monoclinic gallium(III) sulfide
functional: hybrid DFT (HSE06)
calculated minimum direct energy gap: 2.93 eV
volumetric mass density: 3.51 g/cc
E$_{compound}$ − E$_{competing}$ phases: -27 meV/atom
lab value: band gap = 3.2 eV, density = 3.7 g/cm³ (monoclinic, 298 K)

orthoferrite SmFeO$_3$ (space group Pnma)
functional: r²SCAN+U
remark: without scattering by spins
lattice thermal conductivity along the a axis at 600 K from the Boltzmann transport equation with r2SCAN+U: 2.92 W/m·K
r2SCAN+U phonon thermal conductivity in the b direction at 600 K from the Boltzmann transport equation: 3.34 W/m·K
c-axis lattice thermal conductivity at 600 K from the Boltzmann transport equation with r2SCAN+U: 3.25 W/m·K
phonon thermal conductivity κ$_{ph}$ in the direction where it is highest, from the Boltzmann equation with r2SCAN+U at 600 K: 3.34 W/m·K
average lattice thermal conductivity of the isotopically pure crystal at 600 K (BTE, r2SCAN+U): 3.19 W/m·K

SrZn2Sb2 (space group P-3m1)
functional: DFT (PBEsol)
cell volume per atom: 26 A^3/atom
lab value: volume = 27.06 Å³/atom (diffraction)

Sr$_2$Al$_6$O$_{11}$(010) slab (space group Pnnm)
functional: r²SCAN+rVV10
surface energy σ: 1.8 J/m^2

Y4SbSe3 (space group I4/mmm), wavelength: 633, thickness: 10
functional: PBEsol, for the best-conducting or the mean polarisation
E$_{pl}$ of the lowest plasmon mode (best-conducting or average polarization): 1.81 eV

Li2In2GeS6 (space group Cc), (110) surface
functional: r²SCAN+rVV10
remark: may be polar
surface energy σ: 0.5 J/m^2

Ta5Si3N (space group P63/mcm), (21-32) surface
functional: DFT (r2SCAN)
WF: 4.2 eV

cupromolybdite (Cu$_3$Mo$_2$O$_9$)
functional: r²SCAN+U with independent particles and r²SCAN+U's gap, where absorption reaches 1 per μm
remark: by direct transitions alone, 0.10 eV above the indirect gap
photon energy at α = 1 × 10⁴ cm⁻¹: 2.21 eV

rubidium metatitanate (space group Cmce)
functional: hybrid DFT (HSE06)
N$_v$*K* for holes (HSE06): 0.5
HSE06 hole effective mass along the lightest direction: 24.04 m_0
smallest HSE06 direct gap between the top two valence bands near the band edge: 0.00 eV
assured valence-band Fermi surface complexity factor N$_v$*K* from HSE06: 0.5
assured hole DOS mass m$_{dh}$ calculated with the HSE06 hybrid functional: 15.95 m_0

BaInSb(101) slab (space group Pnma)
functional: r²SCAN+rVV10
WF: 2.9 eV

GdTeBr (space group Pmmn)
functional: DFT (r2SCAN)
largest atom-resolved magnetic moment: 6.98 μ_B
saturation magnetization: 0.00 T
energy gain of the FM state over the most stable alternative spin configuration: -5 meV per magnetic atom

La$_3$HgO (space group Imma)
functional: DFT (r2SCAN)
formation energy: -1.5 eV per atom